Cu2InGaO4 in P-3m1, trigonal / PBE (remark: doubtful) / hole conductivity effective mass (directional harmonic mean) 3.128 m₀
PbSrTi2O6 in Fm-3m, cubic, with the lattice vectors of BaSrTi2O6 / r2SCAN+rVV10 / calculated smallest valence-to-conduction band gap at the same k-point 2.239 eV
PdPtGeSi in Pm, monoclinic / rVV10 / density of states N(E) averaged over approximately EF ± 0.2 eV 0.255 states/eV per atom
Mn2Ni2N in Cmmm, at 6 GPa / optB88-vdW / calculated VBM–CBM gap 0.00 eV
Zn2TiGeO6 in R3, rhombohedral / PBE / ΔHf -1.90 eV atom⁻¹
fcc Ru / PBE / density of states N(E) averaged over approximately EF ± 0.2 eV 1.130 states/eV per atom / Fermi-surface average of vF 6.588 10⁵ m/s / VRH shear modulus G 182.3 GPa / VRH Young's modulus 457.4 GPa / elastic constant C11 467.9 GPa / elastic constant C12 232.0 GPa; vs expt.: Ru (P63/mmc): shear modulus = 172.6 GPa; Ru (hcp, P63/mmc): Young's modulus = 432 GPa
Li3V3S5Se in Cm, monoclinic / PBE / density of states N(E) averaged over approximately EF ± 0.4 eV 0.475 states/eV per atom
TiGe3O8 in C2/m, monoclinic / PBE (remark: without LO-TO splitting) / highest Γ-point phonon frequency 776 cm-1
MnFe2Pd3Ni6 in Pm, monoclinic, uniaxial [001] strain of +0.75% / PBEsol / total magnetic moment per atom 1.19 Bohr magnetons per atom
PbSi2N4 in Cc / GFN1-xTB (tight binding) / effective mass of electrons 0.48 m₀
ScBiAl2O6 in I-42m, tetragonal, pressure: 7.5 GPa / PBE / calculated VBM–CBM gap 2.85 eV
MgI2O6 in P3, trigonal, +0.8% (0001) biaxial strain / HSE06@PBE / calculated VBM–CBM gap 4.62 eV
In2AlP3 in I-4m2, tetragonal, with the lattice vectors of In2AlAs3 / PBE / calculated smallest valence-to-conduction band gap at the same k-point 0.460 eV
GeSn2N4 in P21/m, monoclinic, uniaxial [001] strain of +1.5% / PET-OMat-S (machine-learned potential) / ΔE vs. the undeformed cell 1.343 meV/atom / longitudinal stress in uniaxial tension (+) or compression (−) 1.863 GPa
TiS2 in P-3m1, trigonal / r2SCAN+rVV10 / mean atomic volume 19.2 Å³/atom; vs expt.: volume = 19.14 Å³/atom (diffraction)
Fe4O3F5 in Amm2, orthorhombic, uniaxial [010] strain of -1.5% / PBE / mean atomic volume 11.3 Å³/atom